PBE0-1/3 run on MnTe (manganese telluride) (space group Cmc2_1, No. 36), ε_[100] = +1.6%, uniaxial finished: net magnetization = 0.00 Bohr magnetons per atom
rev-vdW-DF2 run on PtSSe (space group C2/m), -1.2% biaxial strain in the (100) plane finished: lowest ω_opt(Γ) (< 0 if imaginary) = 97.23 cm^-1
SG4 run on HfZrSnS6 (space group R3, No. 146), pressure: 2 GPa finished: calculated Eg (direct) = 0.966 eV
rVV10 run on Y3LuO (space group Pm-3m, No. 221) finished: V/N = 23.9 Å³ per atom
hybrid DFT (HSE06) run on YPd (space group Cmcm, No. 63) finished: V/N = 22.5 Å³ per atom
hybrid DFT (HSE06) run on Fr2Na3Br2Cl3 (space group Cm, No. 8) finished: calculated band gap = 5.27 eV
hybrid DFT (HSE06) run on ZrGeO4 (zirconium germanate) (space group I4_1/a, No. 88), (001) in-plane biaxial strain of -1.5% finished: calculated Eg (direct) = 6.233 eV, strain energy = 7.334 meV atom⁻¹, half-trace of the in-plane stress tensor (compression negative) = -7.651 GPa
PET-OMat-S (machine-learned potential) run on CuIr3 (space group Cmmm, No. 65), ε_[100] = -1.2%, uniaxial finished: lowest ω_opt(Γ) (< 0 if imaginary) = 65.91 cm^-1
DFT (PBEsol) run on alpha-tin (space group Fd-3m, No. 227) finished: V/N = 35.0 Å³ per atom; vs measured: volume = 34.19 Å³/atom (diffraction)
DFT (PBEsol) run on CaMgZnWO6 (space group R3, No. 146) finished: V/N = 11.5 Å³ per atom
TM run on ordered LaP0.5Sb0.5 (space group P4/mmm, No. 123), at the lattice parameters of La2AsSb finished: calculated band gap = 0.00 eV
DFT (PBEsol) run on Sr5Ca3N4Se (space group Cm, No. 8) finished: Debye temperature from elastic constants = 252.3 K
RPA@r2SCAN run on NaZnAs (space group P-6m2, No. 187) finished: ΔEf = -0.49 eV/atom
MACE-MPA-0 (machine-learned potential) run on MgZnPbSnS4 (space group P2/m, No. 10) finished: Debye temperature from elastic constants = 253.6 K
SG4 run on AgAlCl4 (silver tetrachloroaluminate) (space group I-4, No. 82) (remark: without LO-TO splitting) finished: highest phonon wavenumber at q = 0 (without LO–TO splitting) = 475 cm^-1
GW (G0W0@HSE06) run on ordered Mg0.75Zn0.25Se (space group Cm, No. 8) finished: calculated band gap = 3.88 eV
hybrid DFT (HSE06) run on MgIn2O4 (space group P21/m) (remark: doubtful: it includes the strain energy of another functional's geometry) finished: ΔEf = -1.82 eV/atom
r2SCAN+SOC run on Zr3CuAu2Ga3Sn3 (space group P-1, No. 2), (010) in-plane biaxial strain of -2% finished: electronic density of states near the Fermi level (within about 0.4 eV) = 0.386 states/eV per atom
SCAN run on ZnTl2SnAs4 (space group I-42m, No. 121) (remark: doubtful: it includes the strain energy of another functional's geometry) finished: ΔEf = -0.05 eV/atom
DFT (r2SCAN) run on Ba2TaNbO7 (space group Cm, No. 8) finished: average distance from Ba to its 6 nearest neighbors = 2.679 angstrom
MACE-MPA-0 (machine-learned potential) run on Sc3CoAl3SiGe (space group P-6, No. 174) finished: Voigt–Reuss–Hill shear modulus = 70.79 GPa, modulus of elasticity (Hill average) = 174.8 GPa, ω_max(Γ) of the simulation cell = 336.3 cm^-1, mixing energy relative to Sc3CoAl3Ge2 and Sc3CoAl3Si2 in the P-62m structure = 1.323 meV atom⁻¹, Voigt-Reuss-Hill Poisson ratio ν_VRH = 0.235, longitudinal sound velocity vl (polycrystalline) = 6.997 km s⁻¹
DFT (PBEsol) run on LaCuIn2Si (space group Imm2, No. 44) finished: ΔEf = -0.30 eV/atom
PET-OMat-S (machine-learned potential) run on MgZnGe2P4 (space group I-4, No. 82) finished: lowest ω_opt(Γ) (< 0 if imaginary) = 97.33 cm^-1
DFT (PBEsol) run on LaPtSb (space group I4_1md, No. 109) (remark: without LO-TO splitting) finished: highest phonon wavenumber at q = 0 (without LO–TO splitting) = 209 cm^-1
PET-OMAD-S (machine-learned potential) run on B19 VPt, ε_[001] = +4.5%, uniaxial (remark: without LO-TO splitting) finished: highest phonon wavenumber at q = 0 (without LO–TO splitting) = 242 cm^-1
PBEsol+DMFT run on L12 PtPd3 (space group Pm-3m) finished: largest persistent d-electron local moment in the paramagnet = 0.091 μB, maximum instantaneous local moment of a d shell = 0.743 μB, mass enhancement factor = 1.121
r2SCAN+rVV10 run on MnFePt2Ni4 (space group C222, No. 21) finished: electronic density of states near the Fermi level (within about 0.4 eV) = 0.782 states/eV per atom, degree of spin polarisation around EF = -55.60 %, largest local magnetic moment (spin contribution) = 3.730 μB
DFT (PBEsol) run on Ba2RuRhSn2 (space group P-4m2, No. 115) finished: incompressibility = 39 GPa
DD-r2SCANH run on LiCd2InSe4 (space group I-42m, No. 121) finished: calculated band gap = 2.56 eV
DFT (r2SCAN) run on Ca2LuWO6 (space group C2/m, No. 12), at the lattice parameters of Sr2LuWO6 finished: electronic density of states near the Fermi level (within about 0.2 eV) = 0.483 states/eV per atom
r2SCAN+D4 run on AuNO2F6 (space group P2/m, No. 10), pressure: 1.5 GPa finished: calculated Eg (direct) = 2.400 eV
DFT (r2SCAN) run on Li2ScRhO4 (space group P2/m, No. 10) finished: harmonic mean of the directional hole effective masses = 1.986 m₀